Calculated properties

According to DFT-PBEsol, ordered SnHf<sub>0.5</sub>Ti<sub>0.5</sub>O<sub>3</sub> [#225] has a heat of formation of -2.42 eV atom⁻¹.

At the DFT (r2SCAN) level, vacancy-ordered double perovskite Cs<sub>2</sub>HfI<sub>6</sub> shows a G<sub>VRH</sub> of 5.68 GPa, an E<sub>VRH</sub> of 14.35 GPa, an elastic constant C<sub>11</sub> of 15.26 GPa, an elastic constant C<sub>12</sub> of 7.52 GPa and an elastic constant C<sub>44</sub> of 7.35 GPa.

At the DFT-PBE level, FeNbS<sub>4</sub> [#187] shows a D(E) averaged from about 0.2 eV below to about 0.2 eV above E<sub>F</sub> of 0.683 states/eV per atom, a spin polarization P close to the Fermi level of -18.07 % and a largest local magnetic moment (spin contribution) of 1.754 μB.

According to WC, Be [P63/mmc] has a D(E) averaged from about 0.2 eV below to about 0.2 eV above E<sub>F</sub> of 0.056 states/eV per atom.

At the Vashishta (force field) level, zinc-blende InP [F-43m] (+2% biaxial strain in the (001) plane) shows a volume of 25.7 Å³/atom. Experiment gives unstrained InP (F-43m) a volume of 25.41 Å³/atom (diffraction).

According to r²SCAN+rVV10, rock-salt NbN has a D(E) averaged from about 0.2 eV below to about 0.2 eV above E<sub>F</sub> of 0.463 states/eV per atom and a mean Fermi speed of 8.396 10⁵ m/s.

At the vdW-DF-C09 level, CoAgSi<sub>2</sub> [#31] (remark: doubtful: it relaxed to a cell whose proportions differ from the given one's by over 8%) shows a volume of 14.1 Å³/atom.

At the PBE0@PBE level, Li<sub>8</sub>PbO<sub>6</sub> [#148] (-1.6% uniaxial strain along [0001]) shows a calculated minimum vertical band gap of 4.971 eV.

At the PBE+U level, Gd<sub>4</sub>NiGa [#216] shows a volume of 25.7 Å³/atom.

At the MACE-MPA-0 (machine-learned potential) level, CsK<sub>2</sub> [#194] (-1% biaxial strain in the (0001) plane) shows a volume of 85.9 Å³/atom.

At the r²SCAN+D3(BJ) level, wurtzite BP [P63mc] shows a G<sub>VRH</sub> of 176.9 GPa, an E<sub>VRH</sub> of 396.1 GPa, an elastic constant C<sub>11</sub> of 435.3 GPa, an elastic constant C<sub>12</sub> of 59.16 GPa and an elastic constant C<sub>13</sub> of 21.01 GPa. Experiment gives BP (F-43m) a shear modulus of 136 GPa and a Young's modulus of 324 GPa.

According to DFT-PBE, Sn3N4 [P31c] (remark: doubtful: it includes the strain energy of another functional's geometry) has a heat of formation of 0.34 eV atom⁻¹.

According to MS2, a 2D sheet of WMoReS<sub>6</sub> has an E<sub>vac</sub> − E<sub>F</sub> of 4.35 eV.

According to hybrid DFT (HSE06), LiCrPBr [P3m1] has a total magnetic moment per atom of 0.75 μ_B/atom.

At the mBJ level, ordered PbHf<sub>0.5</sub>Ti<sub>0.5</sub>O<sub>3</sub> [#225] (remark: doubtful) shows a CBM effective mass of 1.10 m0.

According to DFT (LDA), Mn<sub>3</sub>AuZn<sub>2</sub> [#164] has a total magnetic moment per atom of 1.61 μ_B/atom.

According to HSE03, ordered Hf<sub>0.5</sub>Zr<sub>0.25</sub>Ti<sub>0.25</sub>O<sub>2</sub> [#21] has a calculated band gap of 4.28 eV.

At the PET-MAD-S 1.6 (machine-learned potential) level, ScB<sub>3</sub>N<sub>4</sub> [#44] (remark: doubtful: it includes the strain energy of another functional's geometry) shows a heat of formation of -0.60 eV atom⁻¹.

According to MACE-MPA-0 (machine-learned potential), Li8BaSrB4O12 [Cmmm] has a heat of formation of -2.54 eV atom⁻¹.

According to rev-vdW-DF2, Mo<sub>3</sub>SnS<sub>8</sub> [#187] has a heat of formation of -0.75 eV atom⁻¹.

At the GFN1-xTB (tight binding) level, ordered Ga<sub>0.5</sub>Al<sub>0.5</sub>P [#115] shows a G<sub>VRH</sub> of 36.14 GPa, an E<sub>VRH</sub> of 92.40 GPa, an elastic constant C<sub>11</sub> of 123.2 GPa, an elastic constant C<sub>12</sub> of 32.45 GPa, an elastic constant C<sub>13</sub> of 52.86 GPa and an elastic constant C<sub>33</sub> of 102.2 GPa.

According to PBE+SOC, perovskite BaSnO<sub>3</sub> (-1.5% uniaxial strain along [001]) has a CBM effective mass of 0.13 m0. Measurements on BaSnO3 (cubic perovskite, Pm-3m) find an electron mass of 0.19 m_e (film, 1.6e+19 carriers per cm³, n-type doped).

According to PET-OMAD-S+D3(BJ) (machine-learned potential), zinc-blende ZnS [#216] (-1% biaxial strain in the (111) plane) has a volume of 18.4 Å³/atom. As measured, unstrained ZnS (F-43m) has a volume of 19.09 Å³/atom (diffraction).

According to PET-OMAD-S (machine-learned potential), MgIrAs<sub>2</sub> [#160] has a heat of formation of 0.07 eV atom⁻¹.